Crystal, Symmetry, System, Functional, Remark, Result, experiment
Cd2BaAs2, #139, -, "r2SCAN, averaged at 300 K", -, direction-averaged hole mass 0.18 m_0, -
MgAs2O6, #162, -, DFT (r2SCAN), -, V/N 10 Å3/atom, -
Nd2SbTe, #123, -, r2SCAN+rVV10, 4f moments left out, total magnetic moment per atom 0.0 μB per atom, -
KF3, #140, -, hybrid DFT (HSE06), -, V/N 17 Å3/atom, -
Ca(IO3)2, P21, -, DFT (r2SCAN), -, V/N 17 Å3/atom, Ca(IO3)2 (P21/c): volume = 15.66 Å³/atom (diffraction)
PaH2, #166, -, DFT (r2SCAN), -, total magnetic moment per atom 0.4 μB per atom, -
Ga2PbO4, #40, temperature: 200, DFT (r2SCAN), -, "four-phonon scattering fraction for heat-carrying modes at 200 K from the Boltzmann transport equation with r2SCAN 29 %; phonon mean free path at 50% cumulative lattice thermal conductivity at 200 K (BTE, r2SCAN) 6.0 nm", -
ZrBa2Si2O8, #147, -, G0W0 from r2SCAN, -, lowest direct r2SCAN+G0W0 bandgap 6.74 eV; direct QP gap minus fundamental QP gap (G_0W_0 from r2SCAN) 0.12 eV, -
CaTiO3, R-3, -, DFT (r2SCAN), -, calculated density 3.73 g cm⁻³; energy relative to competing phases 49 meV atom⁻¹; cohesive energy 6.46 eV atom⁻¹, "CaTiO3 (orthorhombic perovskite, Pnma): density = 4.03 g/cm³"
Cs2BrClF2, I4mm, -, hybrid DFT (HSE06), -, theoretical smallest direct gap 4.35 eV, -
SiClF2, #2, -, hybrid DFT (HSE06), -, theoretical smallest direct gap 2.87 eV, -
MoLi4O5, #79, -, hybrid DFT (HSE06), -, theoretical smallest direct gap 4.42 eV, -
half-Heusler LiMgSb, F-43m, -, hybrid DFT (HSE06), -, E_form -0.7 eV atom⁻¹, -
AlGeTe, #166, -, r2SCAN+D4, -, calculated density 4.45 g cm⁻³; energy relative to competing phases -36 meV atom⁻¹, -
scheelite-type lutetium orthovanadate, -, -, hybrid DFT (HSE06), -, theoretical smallest direct gap 4.18 eV, LuVO4 (I41/amd): band gap = 3.87 eV (luminescence excitation spectra)
ZnMg2BN3, #194, -, "r2SCAN+rVV10 with independent particles and HSE06's gap, at long wavelengths", -, long-wavelength birefringence in the independent-particle approximation 0.061; static refractive index in the independent-particle approximation 2.03, -
GaSbCl, #164, -, r2SCAN+rVV10, or more, electron effective mass in the heaviest direction 50 m_0, -
CrKH3, #221, -, DFT (r2SCAN), -, total magnetic moment per atom 0.8 μB per atom, -
ScZnAgS3, #160, -, DFT (PBEsol), -, E_nonpolar − E_polar 5.8 meV atom⁻¹; polarization switching barrier 25.8 meV atom⁻¹, -
CeBaF6, #148, -, DFT (r2SCAN), -, calculated density 5.32 g cm⁻³; energy relative to competing phases 60 meV atom⁻¹; cohesive energy 5.47 eV atom⁻¹, CeBaF6 (hexagonal): density = 5.62 g/cm³ (X-ray density)
Nb3YS6, #8, temperature: 300, "Boltzmann equation in PET-MAD, on a structure that the potential relaxed and DFT didn't", -, "Tr(κ_L)/3 at 300 K (BTE, ML interatomic potential) 9.81 W m⁻¹ K⁻¹; highest principal lattice thermal conductivity at 300 K from the Peierls–Boltzmann equation with a machine-learned force field 12.84 W m⁻¹ K⁻¹; MLIP-BTE phonon thermal conductivity at 300 K, minimised over all directions 5.04 W m⁻¹ K⁻¹; κ_ph anisotropy ratio (max/min, 300 K, MLFF + BTE) 2.55; directionally averaged lattice thermal conductivity κ_L of the isotopically pure crystal at 300 K from the phonon BTE with an ML potential 9.87 W m⁻¹ K⁻¹; average phonon linewidth-to-frequency ratio at 300 K from the Boltzmann transport equation with a machine-learned interatomic potential 0.5 %", -
TaTiZr2P2, #115, -, DFT (r2SCAN), -, theoretical E_g 0.0 eV, -
Al2Au2Th, #139, -, DFT (r2SCAN), -, total magnetic moment per atom 0.0 μB per atom, -
LaGeSbO6, #149, -, hybrid DFT (HSE06), -, theoretical E_g 5.5 eV, -
In4Mg2Na, #123, -, DFT (r2SCAN), -, V/N 27 Å3/atom, -
B1 strontium telluride, -, -, r2SCAN+rVV10, -, "conduction-band density of states effective mass 0.91 m_0; lightest principal electron mass 0.36 m_0; electron effective mass in the heaviest direction 0.36 m_0; energy of the next band above the CBM at the same k-point, relative to the CBM 2.47 eV; valence-band DOS effective mass 1.31 m_0; minimum eigenvalue of the hole effective-mass tensor 0.65 m_0", -
Ti5B4N3, #164, -, DFT (r2SCAN), -, calculated density 4.99 g cm⁻³; energy relative to competing phases 30 meV atom⁻¹; cohesive energy 6.71 eV atom⁻¹; total density of states (TDOS) at E_F 0.37 per eV per atom, -
AuCsCl3, #140, -, rev-vdW-DF2, -, V/N 29 Å3/atom, AuCsCl3 (Fm-3m): volume = 28.61 Å³/atom (diffraction)
Os2ThSi2, #139, -, "r2SCAN, from the Fermi surface", -, average unscreened plasma frequency 4.30 eV, -
CsBTeS, C2/m, -, r2SCAN+rVV10, without LO-TO splitting, highest phonon wavenumber at q = 0 (without LO–TO splitting) 890 cm-1, -
LiN, #119, -, DFT (r2SCAN), -, E_form -0.4 eV atom⁻¹, -
YTe, P63/mmc, -, DFT (PBE), -, E_form -1.3 eV atom⁻¹, -